formula	space group	system	experiment	theory	remark	result
Rh2CoBi	I4/mmm	-	-	SevenNet-l3i5 (machine-learned potential)	-	E_form 0.1 eV atom⁻¹
monoclinic Pt₃Si	-	(100)-plane biaxial strain: -2%	-	r²SCAN+D3(BJ)-ATM	-	theoretical energy band gap 0.0 eV
CsCrAs₂S₇	C2	-	-	SevenNet-l3i5 (machine-learned potential)	not the ground state	lowest optical-branch frequency at the BZ center (negative for an imaginary mode) 26.10 1/cm
TiMn₂	Fd3̄m	up-up-down-down spin configuration	-	PBEsol	doubtful	mean density of states in a window of roughly ±0.2 eV centred on EF 1.613 states/eV per atom
Zr4RhFe	I422	-	-	PBEsol+DMFT	-	largest long-lived d-shell local moment in the paramagnetic state 0.307 μB; max. d-shell μ_inst 1.798 μB; quasiparticle mass enhancement 1.111
Ti₃Co₂PdSi₃	Cm	-	-	PET-OMat-S (machine-learned potential)	-	E_form -0.4 eV atom⁻¹
Ir3CuAl3	R3m	-	-	OFR2	-	mean density of states in a window of roughly ±0.2 eV centred on EF 0.629 states/eV per atom
CoPdB₂	P2₁/c	[010] axis strained uniaxially by -2%	-	BEEF-vdW	-	mean density of states in a window of roughly ±0.4 eV centred on EF 0.444 states/eV per atom
SrSnO₃	Imma	(100)-plane biaxial strain: +2%	unstrained SrSnO3 (Pnma): volume = 13.13 Å³/atom (diffraction)	HSE06	-	cell volume per atom 14 A^3/atom
Zr₂PdAu₃	P4mm	-	-	mBEEF	-	mean density of states in a window of roughly ±0.2 eV centred on EF 0.330 states/eV per atom
Cu₂ZnSiTe₄	Fmm2	-	-	r²SCAN	-	cell volume per atom 27 A^3/atom
Cs₂K₃AuO₂Te	P4̄m2	at the lattice parameters of K₃Rb₂AuO₂Te	-	HSE06	-	theoretical minimum direct energy gap 2.479 eV